Computed values

Compound; Space group; System; Functional; Calculated bandgap energy [eV]; experiment
In2GaAl2Sb5; Imm2; -; evGW@r²SCAN; 1.20; -
LaTlSe2; R-3m; -; rVV10; 1.61; -
In3Ga4As7; R3m; -; HSE; 0.54; -
Cs2CdO2; I4/mmm; -; DD-RSH-CAM; 4.57; -
GaAl2N3; I-4m2; -1% biaxial strain in the (001) plane; HSE06@PBE; 4.47; GaAl2N3 (alloy, P63mc): band gap = 4.87 eV (film, optical transmittance and reflectance)
CdMg2S2Se; Imm2; -; HSE; 2.95; -
MgHg2Zn3S6; P3m1; -; HSE; 1.84; -
Ga5Al2As4Sb3; R3m; -; HSE; 0.24; -
B2 VRu; Pm-3m; -1.5% biaxial strain in the (110) plane; GGA-PBEsol; 0.00; unstrained VRu (CsCl type, Pm-3m): band gap = 0 eV (a metal, no gap)
Fe7Al2; P-3m1; +2.4% biaxial strain in the (0001) plane; r²SCAN; 0.00; -
CoPt3; R-3m; -; LDA; 0.00; -
MoRh3Zn2; P4/mmm; -; LAK; 0.00; -